First-principles data

DFT-PBEsol gives N₄ScTi₃ (space group Pm-3m) a phonon-limited resistivity at 300 K along the best direction of 15.50 μΩ cm, a ratio of the highest to the lowest resistivity by direction of 1.00, a phonon-limited resistivity at 77 K by Ziman's formula of 1.07 μΩ cm, a rise of the phonon-limited resistivity with temperature at 300 K of 0.446 % per K, a Drude lifetime of the electrons at 300 K of 6.7 fs and a plasma energy in PBEsol of 6.88 eV. When Ti0.75Sc0.25N (alloy, Fm-3m) is measured, the plasma energy is 6.7 eV (film, spectroscopic ellipsometry).
DFT-PBEsol predicts that AlCo₄FeMnSi (space group P4/mmm) has a phonon-limited resistivity at 300 K along the best direction of 9.89 μΩ cm, a mean spin polarisation of a current that phonons alone scatter of 73 %, a size of the mean spin polarisation of a current that phonons alone scatter of 73 % and a largest spin polarisation along any direction of a current that phonons alone scatter of 73 %.
DFT-PBEsol predicts that AlGe₅Pa₂ (space group P4/mmm) has a phonon-limited resistivity at 300 K along the best direction of 9.74 μΩ cm, a ratio of the highest to the lowest resistivity by direction of 1.18, a phonon-limited resistivity at 77 K by Ziman's formula of 1.70 μΩ cm, a rise of the phonon-limited resistivity with temperature at 300 K of 0.358 % per K, a Drude lifetime of the electrons at 300 K of 12.5 fs and a plasma energy in PBEsol of 6.17 eV.
DFT (r2SCAN) predicts that Ag₅B₂Zr₂ (space group P-3m1) (spin-orbit: if heavy) has a phonon-limited resistivity at 300 K along the best direction of 11.95 μΩ cm, a ratio of the highest to the lowest resistivity by direction of 5.93, a phonon-limited resistivity at 77 K by Ziman's formula in r2SCAN, with any correction for spin-orbit coupling of 2.89 μΩ cm, a rise of the phonon-limited resistivity with temperature at 300 K in r2SCAN, with any correction for spin-orbit coupling of 0.366 % per K, a Drude lifetime of the electrons at 300 K in r2SCAN, with any correction for spin-orbit coupling of 15.8 fs and a plasma energy in r2SCAN, with any correction for spin-orbit coupling of 4.32 eV.
DFT (r2SCAN) predicts that B₄HfMg (space group P6/mmm) has a phonon-limited resistivity at 300 K along the best direction of 6.40 μΩ cm, a ratio of the highest to the lowest resistivity by direction of 1.21, a phonon-limited resistivity at 77 K by Ziman's formula in r2SCAN of 0.46 μΩ cm, a rise of the phonon-limited resistivity with temperature at 300 K in r2SCAN of 0.549 % per K, a Drude lifetime of the electrons at 300 K in r2SCAN of 28.4 fs and a plasma energy in r2SCAN of 4.88 eV.
DFT (r2SCAN) predicts that Al₅Cu₃La₂ (space group P4mm) has a phonon-limited resistivity at 300 K along the best direction of 16.38 μΩ cm, a ratio of the highest to the lowest resistivity by direction of 2.01, a phonon-limited resistivity at 77 K by Ziman's formula in r2SCAN of 3.06 μΩ cm, a rise of the phonon-limited resistivity with temperature at 300 K in r2SCAN of 0.367 % per K, a Drude lifetime of the electrons at 300 K in r2SCAN of 12.6 fs and a plasma energy in r2SCAN of 4.44 eV.
DFT (r2SCAN) gives AgAl₄Na₂Si₂ (space group P4/nmm) (spin-orbit: if heavy) a phonon-limited resistivity at 300 K along the best direction of 16.90 μΩ cm, a ratio of the highest to the lowest resistivity by direction of 306.17, a phonon-limited resistivity at 77 K by Ziman's formula in r2SCAN, with any correction for spin-orbit coupling of 3.51 μΩ cm, a rise of the phonon-limited resistivity with temperature at 300 K in r2SCAN, with any correction for spin-orbit coupling of 0.380 % per K, a Drude lifetime of the electrons at 300 K in r2SCAN, with any correction for spin-orbit coupling of 19.0 fs and a plasma energy in r2SCAN, with any correction for spin-orbit coupling of 3.19 eV.
DFT (r2SCAN) gives Ti2GeN (space group P63/mmc) (spin-orbit: if heavy) a phonon-limited resistivity at 300 K along the best direction of 15.28 μΩ cm, a ratio of the highest to the lowest resistivity by direction of 2.73, a phonon-limited resistivity at 77 K by Ziman's formula in r2SCAN, with any correction for spin-orbit coupling of 2.03 μΩ cm, a rise of the phonon-limited resistivity with temperature at 300 K in r2SCAN, with any correction for spin-orbit coupling of 0.416 % per K, a Drude lifetime of the electrons at 300 K in r2SCAN, with any correction for spin-orbit coupling of 9.4 fs and a plasma energy in r2SCAN, with any correction for spin-orbit coupling of 5.20 eV.
DFT (r2SCAN) gives Ca₂LaN₂Na₅ (space group P-3m1) (spin-orbit: if heavy) a phonon-limited resistivity at 300 K along the best direction of 4.51 μΩ cm, a ratio of the highest to the lowest resistivity by direction of 160.16, a phonon-limited resistivity at 77 K by Ziman's formula in r2SCAN, with any correction for spin-orbit coupling of 1.15 μΩ cm, a rise of the phonon-limited resistivity with temperature at 300 K in r2SCAN, with any correction for spin-orbit coupling of 0.362 % per K, a Drude lifetime of the electrons at 300 K in r2SCAN, with any correction for spin-orbit coupling of 42.0 fs and a plasma energy in r2SCAN, with any correction for spin-orbit coupling of 4.16 eV.
DFT (r2SCAN) predicts that InMoS₂ (space group R-3m) (spin-orbit: if heavy) has a phonon-limited resistivity at 300 K along the best direction of 46.74 μΩ cm, a ratio of the highest to the lowest resistivity by direction of 53.70, a phonon-limited resistivity at 77 K by Ziman's formula in r2SCAN, with any correction for spin-orbit coupling of 16.78 μΩ cm, a rise of the phonon-limited resistivity with temperature at 300 K in r2SCAN, with any correction for spin-orbit coupling of 0.337 % per K, a Drude lifetime of the electrons at 300 K in r2SCAN, with any correction for spin-orbit coupling of 3.1 fs and a plasma energy in r2SCAN, with any correction for spin-orbit coupling of 4.80 eV.
DFT (r2SCAN) predicts that BaGa₂Rh₃ (space group P6/mmm) has a phonon-limited resistivity at 300 K along the best direction of 5.88 μΩ cm, a ratio of the highest to the lowest resistivity by direction of 5.42, a phonon-limited resistivity at 77 K by Ziman's formula in r2SCAN of 2.46 μΩ cm, a rise of the phonon-limited resistivity with temperature at 300 K in r2SCAN of 0.350 % per K, a Drude lifetime of the electrons at 300 K in r2SCAN of 14.0 fs and a plasma energy in r2SCAN of 5.21 eV.
DFT-PBEsol predicts that CoNi₂ (space group P-3m1) has a phonon-limited resistivity at 300 K along the best direction of 1.81 μΩ cm, a mean spin polarisation of a current that phonons alone scatter of 84 %, a size of the mean spin polarisation of a current that phonons alone scatter of 84 % and a largest spin polarisation along any direction of a current that phonons alone scatter of 90 %.